Calculated properties

formula; space group; case; theory; remark; computed band gap [eV]; lab value
Mn6GaSnC2; P4/mmm; -; LDA (VWN); -; 0.00; -
NaNbO3; R3m; -; DFT-LDA; -; 2.13; NaNbO3 (perovskite, Pbcm): band gap = 3.3 eV
Li2GaAlO4; C2/m; (001) biaxial strain, ε_∥ = +3%, ε_⊥ = 0; HSE06@PBE; -; 5.87; -
beta-gallium selenide; -; (0001) biaxial strain, ε = +2%; HSE06@PBE; -; 1.09; unstrained GaSe (P63/mmc): band gap = 2.0 eV
Ga4PAs3; Pmm2; -; DFT (PBE); -; 0.86; Ga4PAs3 (alloy, F-43m): band gap = 1.72 eV (film, photoluminescence)
Ga2AlP3; I-4m2; -; r²SCAN+D4; -; 1.89; -
InAlSb2; P3m1; -; revPBE; doubtful: the gap is so narrow that the bands may be crossed or inverted; 0.12; -
HZO; Pc; (010) biaxial strain, ε = -1%; DFT (PBEsol); -; 4.05; -
cubic rubidium lead iodide; Pm-3m; -; PBEsol0; -; 2.54; -
chalcopyrite copper gallium telluride; I-42d; same cell size and shape as CuAlTe2; HSEsol; -; 1.28; unstrained CuGaTe2 (chalcopyrite, I-42d): band gap = 1.23 eV
Zn4S3Se; P3m1; -; DFT (PBEsol); -; 1.56; -
Y2Si3O9; P63/mcm; on the lattice of La2Si3O9; HSE06@PBE; -; 6.13; -
Li4AlTaO6; Amm2; -; DFT-LDA; -; 3.03; -
MgVPI; P4/mmm; -; r2SCAN meta-GGA; -; 0.00; -
wurtzite cadmium selenide; P6_3mc; -; DFT (PBE); -; 0.67; band gap = 1.74 eV (hexagonal)
hcp molybdenum; -; -; PW91; -; 0.00; Mo (phase not stated): band gap = 0 eV (a metal, no gap)
indium monotelluride; P-6m2; -; PBE0; -; 1.40; InTe (tetragonal TlSe-type, I4/mcm): band gap = 0.4 eV (77 K, scanning tunnelling spectroscopy)
CrIr3Si4; R3; -; DFT (PBE); -; 0.00; -
vanadium pentoxide; -; nanosheet, uniaxially strained by +3% along a shortest lattice vector; HSE06 hybrid DFT; -; 3.55; -
BiTaSe4; -; nanosheet, +1% in-plane uniaxial strain perpendicular to the shortest lattice vector; LDA (VWN); -; 0.00; -
Ga4PAsSb2; Cm; (001) biaxial strain, ε = +1.6%; GW (G0W0 from PBE); doubtful: the step to a band edge, which was taken from another method's bands, may not hold here; 0.79; -
LaYGa2O6; P4/mmm; -; r2SCAN meta-GGA; -; 3.56; -
wurtzite zinc sulfide; P6_3mc; -; DFT-LDA; -; 1.82; band gap = 3.91 eV (2H, 2 K, gap at Gamma)
Pb2SSe; C2/m; -; B3PW91; -; 0.99; PbS0.5Se0.5 (alloy, Fm-3m): band gap = 0.33 eV (300 K)